Calculated properties

r2SCAN+SOC run on cotunnite hafnia, (001)-plane biaxial strain: +1.2% finished: V/N = 10 Å³/atom [measured: unstrained HfO2 (P21/c): volume = 11.53 Å³/atom (diffraction)]
MACE-MPA-0 (machine-learned potential) run on hexagonal Bi1 Ca3 N1 (space group P6₃/mmc, no. 194) finished: V/N = 26 Å³/atom [measured: Bi1 Ca3 N1 (Pm-3m): volume = 23.36 Å³/atom (diffraction)]
LDA run on half-Heusler titanium cobalt antimonide, (001)-plane biaxial strain: +2.4% finished: V/N = 16 Å³/atom
SevenNet-0 (machine-learned potential) run on tetragonal Fe4 Ir1 (space group I4/m, no. 87), +2% [110] uniaxial strain finished: V/N = 12 Å³/atom
r2SCAN run on AlN (space group P42/mnm), +2% biaxial strain in the (110) plane finished: V/N = 11 Å³/atom [measured: unstrained AlN (P63mc): volume = 10.43 Å³/atom (diffraction)]
r2SCAN run on tetragonal Al4 Ta2 Zr1 (space group I4/mmm, no. 139) finished: V/N = 17 Å³/atom
PBEsol run on monoclinic Cu3 Rh2 (space group C2/m, no. 12) finished: V/N = 12 Å³/atom
MACE-MPA-0 (machine-learned potential) run on orthorhombic Ge1 Mo2 O8 Sn1 (space group Imm2, no. 44) (remark: not the ground state) finished: V/N = 12 Å³/atom
PET-OMAD-S (machine-learned potential) run on In2B4As3N3 (space group P3m1) finished: V/N = 12 Å³/atom
r2SCAN run on Zn2SSe (space group P-4m2), at 1.5 GPa finished: V/N = 21 Å³/atom
Stillinger-Weber (force field) run on orthorhombic Cd5 S2 Te3 (space group Imm2, no. 44) finished: V/N = 30 Å³/atom
BLYP run on C15 NbCo₂, (001)-plane biaxial strain: +2% finished: V/N = 14 Å³/atom [measured: unstrained NbCo2 (Fd-3m): volume = 12.95 Å³/atom (diffraction)]
MACE-MPA-0 (machine-learned potential) run on cubic trinickel silicide (space group Fm3̄m, no. 225) finished: V/N = 11 Å³/atom
PET-OMAD-S (machine-learned potential) run on monoclinic Ba1 Cu2 S2 Se2 Sn1 (space group C2, no. 5) finished: V/N = 24 Å³/atom
MACE-MPA-0 (machine-learned potential) run on monoclinic O1 Ta6 (space group C2/m, no. 12), pressure: 10 GPa finished: V/N = 16 Å³/atom
HSE06 run on orthorhombic palladium monosilicide finished: V/N = 15 Å³/atom [measured: volume = 14.51 Å³/atom (diffraction)]